## ZrHfSrBaO6 [F-43m, #216]
r2SCAN results
volume: 14.4 Å³ per atom

## Al2LuScO6 [P-3m1, #164]
r2SCAN results
volume: 10.8 Å³ per atom

## loellingite iron diarsenide
WC results
volume: 15.0 Å³ per atom
measured: volume 15.23 Å³/atom (diffraction)

## ScHO2 [P63/mmc, #194]
MACE-MPA-0+D3(BJ) (machine-learned potential) results
volume: 10.0 Å³ per atom

## ordered Si0.25Ge0.75O2 [Immm, #71]
MS2 results
volume: 9.1 Å³ per atom

## TaMo2CN2 [Amm2]
PBE results
volume: 10.5 Å³ per atom

## SnNaClBr2 [P4/mmm, #123]
PET-MAD-S 1.6 (machine-learned potential) results
volume: 36.6 Å³ per atom

## ZnCd2Te3 [I-4m2, #119]
PET-OMat-S (machine-learned potential) results
volume: 34.0 Å³ per atom